{"formula": "beta1-AlCu3", "xc": "optPBE-vdW", "remark": "without LO-TO splitting", "highest-frequency Γ mode without LO–TO splitting [1/cm]": 270}
{"formula": "GeNi2SiV2", "sg": "P4mm, No. 99", "xc": "MACE-MPA-0 (machine-learned potential)", "remark": "without LO-TO splitting", "highest-frequency Γ mode without LO–TO splitting [1/cm]": 389}
{"formula": "MgZr3", "sg": "I4/mmm", "case": "-1.5% biaxial strain in the (001) plane", "xc": "EAM (force field)", "remark": "without LO-TO splitting", "highest-frequency Γ mode without LO–TO splitting [1/cm]": 301}
{"formula": "Pt-Au-Al compound PtAu2Al", "sg": "I-4m2, No. 119", "xc": "EAM (force field)", "remark": "without LO-TO splitting", "highest-frequency Γ mode without LO–TO splitting [1/cm]": 241}
{"formula": "CsScCdCl6 (cesium scandium cadmium chloride)", "sg": "P312, No. 149", "xc": "DFT-r2SCAN", "remark": "without LO-TO splitting", "highest-frequency Γ mode without LO–TO splitting [1/cm]": 309}
{"formula": "Sc2HfS4 (scandium hafnium sulfide)", "sg": "Cmmm, No. 65", "xc": "SevenNet-0 (machine-learned potential)", "remark": "without LO-TO splitting", "highest-frequency Γ mode without LO–TO splitting [1/cm]": 317}
{"formula": "MoB3", "sg": "R-3m", "xc": "DFT-PBEsol", "remark": "without LO-TO splitting", "highest-frequency Γ mode without LO–TO splitting [1/cm]": 971}
{"formula": "CoPtF6", "sg": "R-3", "case": "+1.6% biaxial strain in the (10-10) plane", "xc": "DFT-PBEsol", "remark": "without LO-TO splitting", "highest-frequency Γ mode without LO–TO splitting [1/cm]": 542}
{"formula": "Li-Pd-Sn compound LiPd2Sn", "sg": "Fm-3m, No. 225", "case": "in the unit cell of ZrPd2Sn", "xc": "DFT-HSE06", "remark": "without LO-TO splitting", "highest-frequency Γ mode without LO–TO splitting [1/cm]": 279}
{"formula": "Ta-Ag compound Ta8Ag", "sg": "I4/mmm, No. 139", "xc": "DFT-PBEsol", "remark": "without LO-TO splitting", "highest-frequency Γ mode without LO–TO splitting [1/cm]": 179}
{"formula": "C2HfSiTa2", "sg": "I4mm, No. 107", "xc": "DFT-PBEsol", "remark": "without LO-TO splitting", "highest-frequency Γ mode without LO–TO splitting [1/cm]": 646}
{"formula": "Ti-Os-Sn compound TiOs2Sn", "sg": "Fm-3m, No. 225", "xc": "PET-MAD-S 1.6 (machine-learned potential)", "remark": "without LO-TO splitting", "highest-frequency Γ mode without LO–TO splitting [1/cm]": 235}
{"formula": "CdCuMgSe4Zn", "sg": "I-4, No. 82", "case": "external pressure of 6 GPa", "xc": "DFT-r2SCAN", "remark": "without LO-TO splitting", "highest-frequency Γ mode without LO–TO splitting [1/cm]": 325}
{"formula": "Cs2NaInCl6", "sg": "Fm-3m", "xc": "PBEsol+D4", "remark": "without LO-TO splitting", "highest-frequency Γ mode without LO–TO splitting [1/cm]": 292, "experimental value": "highest zone-centre phonon 292 cm⁻¹ (powder, Raman spectroscopy)"}
{"formula": "TaNb2P3 (tantalum niobium phosphide)", "sg": "I4_1md, No. 109", "xc": "MACE-MPA-0 (machine-learned potential)", "remark": "without LO-TO splitting", "highest-frequency Γ mode without LO–TO splitting [1/cm]": 301}
{"formula": "Mg2YCo2", "sg": "I4/mmm", "xc": "MACE-MPA-0 (machine-learned potential)", "remark": "without LO-TO splitting", "highest-frequency Γ mode without LO–TO splitting [1/cm]": 316}
{"formula": "Ag2O6PV", "sg": "C2/m, No. 12", "xc": "DFT-r2SCAN", "remark": "without LO-TO splitting", "highest-frequency Γ mode without LO–TO splitting [1/cm]": 1064}
{"formula": "BrClLuScTe2", "sg": "Pmm2, No. 25", "xc": "HSE06+D3", "remark": "without LO-TO splitting", "highest-frequency Γ mode without LO–TO splitting [1/cm]": 279}
{"formula": "Cu2GeO4", "sg": "Fddd, No. 70", "xc": "HISS", "remark": "without LO-TO splitting", "highest-frequency Γ mode without LO–TO splitting [1/cm]": 853}
{"formula": "YAlSe3 (yttrium aluminum selenide)", "sg": "R3m, No. 160", "xc": "rVV10", "remark": "without LO-TO splitting", "highest-frequency Γ mode without LO–TO splitting [1/cm]": 305}
{"formula": "NaAlSnS4", "sg": "I-4", "xc": "DFT-r2SCAN", "remark": "without LO-TO splitting", "highest-frequency Γ mode without LO–TO splitting [1/cm]": 457}
{"formula": "PbSn2Te3 (lead tin telluride)", "sg": "P-3m1, No. 164", "xc": "DFT-r2SCAN", "remark": "without LO-TO splitting", "highest-frequency Γ mode without LO–TO splitting [1/cm]": 131}
{"formula": "Mg-Sc-Ir-Ni compound MgScIrNi", "sg": "F-43m, No. 216", "xc": "DFT-r2SCAN", "remark": "without LO-TO splitting", "highest-frequency Γ mode without LO–TO splitting [1/cm]": 315}
{"formula": "LiSrZnF6 (lithium strontium zinc fluoride)", "sg": "P312, No. 149", "case": "(0001) in-plane biaxial strain of +0.75%", "xc": "DFT-r2SCAN", "remark": "without LO-TO splitting", "highest-frequency Γ mode without LO–TO splitting [1/cm]": 463}